Computed values

| formula | space group | system | method | remark | result | experimental value |
|---|---|---|---|---|---|---|
| ordered HfTa1.5Nb0.5C3 | No. 2 | neutral Ta antisite on the Hf site, 24-atom simulation cell, with respect to the elemental phases | PET-MAD-S 1.6 (machine-learned potential) | - | defect formation enthalpy ΔHf 0.91 eV | - |
| NiCoSi | No. 62 | Si-site Pd, 1 out of 8 | HSE12 | - | density of states within about 0.4 eV of the Fermi energy 0.241 states/eV per atom; spin polarization near the Fermi level -3.49 %; net spin magnetisation per cell 13.13 μB; largest atomic spin magnetic moment 1.758 μB | - |
| LuLaO2 | R-3m | (11-20) surface, 5.1 Å film | SevenNet-l3i5 (machine-learned potential) | - | surface energy per unit area 1.02 J/m^2 | - |
| FeCo8Ni | Pm | Ag substituting for Fe, 1 in 4 | GAM | doubtful: it includes the strain energy of another functional's geometry | ΔE_sub 1.48 eV | - |
| Pt2SnSi2 | P63/mmc | - | r²SCAN | - | a 4.057 angstrom; c-axis lattice parameter 12.37 angstrom | - |
| InV2 | No. 139 | (110) facet, 6.7 Å thin film | optB88-vdW | doubtful: it includes the strain energy of another functional's geometry | surface energy per unit area 1.85 J/m^2 | - |
| AgCs2Cl7 | No. 12 | neutral Cl-site vacancy (4-fold site), 30-atom simulation cell, with respect to the elemental phases | rev-vdW-DF2 | doubtful: it includes the strain energy of another functional's geometry | defect formation enthalpy ΔHf 1.31 eV | - |
| SnMnSb2O8 | No. 65 | - | PET-OMat-S (machine-learned potential) | not the ground state | lowest optical phonon frequency at Γ (imaginary shown as negative) -65.10 1/cm | - |
| PdPtAg7 | P-6 | - | r²SCAN | - | calculated density 11.51 g/cm3; average distance from each atom to its closest neighbor 2.770 angstrom; a 7.879 angstrom; c-axis lattice parameter 2.835 angstrom; mean nearest-neighbour (NN) distance of palladium for a coordination number of 11 2.836 angstrom; mean nearest-neighbour (NN) distance of platinum for a coordination number of 11 2.839 angstrom | - |
| ordered HfSn0.5Ge0.5O4 | No. 47 | neutral Ge-site vacancy, 48-atom simulation cell, with respect to the elemental phases | AM05 | doubtful: it includes the strain energy of another functional's geometry | defect formation enthalpy ΔHf 10.82 eV | - |
| Mg2SrN2 | No. 99 | neutral native N interstitial, 30-atom simulation cell, with respect to the elemental phases | PBEsol+D3 | doubtful: it includes the strain energy of another functional's geometry | defect formation enthalpy ΔHf 0.28 eV | - |
| Ga3Nb5 | No. 140 | (101) facet, 6.8 Å thin film | r²SCAN | - | density of states within about 0.2 eV of the Fermi energy 0.799 states/eV per atom | - |
| WTa3S7Se | No. 8 | S-site Cl (site 2 of 7), 1 out of 21 | r2SCAN+D3(BJ) | - | ΔE_sub -0.62 eV | - |
| CsPbBr3 (caesium lead bromide) | No. 63 | Br-site S (4-fold site), 1 out of 18 | r2SCAN-L | - | computed maximum gap around the Fermi energy 2.492 eV; computed electronic gap between occupied and empty levels 0.000 eV | - |
| ZnRbP | No. 187 | (11-20) facet, 6.1 Å thin film | GGA-PBEsol | - | VBM depth below vacuum 3.70 eV | - |
| Ge2Sb2SeTe4 | Cm | - | HSE | - | computed band gap Eg 0.00 eV | Ge2Sb2SeTe4 (alloy, R-3m): band gap 0.59 eV (film, FTIR reflectance and ellipsometry) |